Computed values

LuCu5S4 in P2/c
functional: r2SCAN
average volume per atom: 16.5 Å³ per atom

Rb4Pb2Ti3O7 in P-1
functional: r2SCAN+rVV10
formation energy per atom: -2.36 eV per atom

Li7SiF3 in P4/mmm
functional: r2SCAN
average volume per atom: 11.8 Å³ per atom

NiCr2S4 in C2/m
functional: PBE
average volume per atom: 15.3 Å³ per atom

Ho5Tl3 in C2/m, no spin
functional: r2SCAN
volumetric mass density: 10.51 g/cm³
electronic DOS g(E_F): 0.81 per eV per atom

Ca2EuNi3Si3 in P-62m
functional: PBE
volumetric mass density: 4.63 g/cm³
E_compound − E_competing phases: 76 meV/atom
E_coh per atom: 4.27 eV per atom
electronic DOS g(E_F): 0.92 per eV per atom

Ag2BaSe2 in I4/mmm
functional: HSE06
calculated direct band gap: 1.64 eV

KBrO3 in R3m
functional: r2SCAN
volumetric mass density: 3.28 g/cm³
E_compound − E_competing phases: 140 meV/atom
experiment: density 3270 kg/m³ (291 K)

1T-Li2MnO2, double counting: following, kelvin: 600
functional: PBEsol+DMFT at 600 K, paramagnetic
calculated paramagnetic-phase band gap from dynamical mean-field theory: 4.8 eV
largest long-lived local moment along one axis in paramagnetic DMFT: 4.9 Bohr magnetons
largest DMFT instantaneous local moment m_inst along the spin quantisation axis: 4.87 Bohr magnetons

NO3Cl in P212121
functional: HSE06+D3
magnetic moment: 0.00 μB per atom

RhPb in P6/mmm
functional: PBE
shear modulus: 50 GPa
E: 130 GPa

Ir2NbSb in Fm-3m
functional: r2SCAN+rVV10
formation energy per atom: 0.11 eV per atom

Li2OsO4 in P-421m
functional: a learned potential, which relaxed it where DFT didn't
volume after relaxation with a machine-learning potential only: 9.12 Å³ per atom
formation energy after relaxation with a machine-learned potential only: -1.541 eV per atom
ML-potential energy above competing phases at the potential's own optimised structure: 31 meV/atom

La3MoN5 in I4/mcm
functional: r2SCAN
electronic dielectric permittivity ε_el (r2SCAN meta-GGA): 8.88

CaF2·6H2O in C2
functional: an optimally tuned hybrid (PBE-based)
calculated smallest vertical gap minus fundamental gap at the optimally tuned hybrid level: 0.25 eV
tuned short-range exact-exchange mixing parameter: 43.1 %
position variance ⟨r²⟩ − ⟨r⟩² of the tuning Wannier function: 1.22 Å²

cotunnite-type PbBr2 in Pnma
functional: HSE06
calculated direct band gap: 4.18 eV
experiment: optical gap 3.93 eV (8 K, two-photon excitation spectroscopy)

CsNiO2 in I-42d
functional: r2SCAN+U
calculated VBM–CBM gap: 1.72 eV

NiCrS2 in P-3m1
functional: r2SCAN
calculated VBM–CBM gap: 0.00 eV

Ta14Re2PdSe2 in I4/mmm
functional: r2SCAN+rVV10, from the Fermi surface
mean free-carrier plasma frequency ω_pl: 4.29 eV

TlTa2O4F3 in I4/mcm
functional: HSE06
calculated VBM–CBM gap: 4.09 eV

Na4Co3FeO8 in R-3m
functional: r2SCAN+U
volumetric mass density: 4.99 g/cm³
E_compound − E_competing phases: 59 meV/atom

TiBeGe in I4/mmm
functional: r2SCAN
magnetic moment: 0.00 μB per atom

Zr2CN in R-3m
functional: PBE
calculated VBM–CBM gap: 0.00 eV

Sn2(BF4)ClF2 in C2/m
functional: r2SCAN+rVV10
calculated VBM–CBM gap: 3.60 eV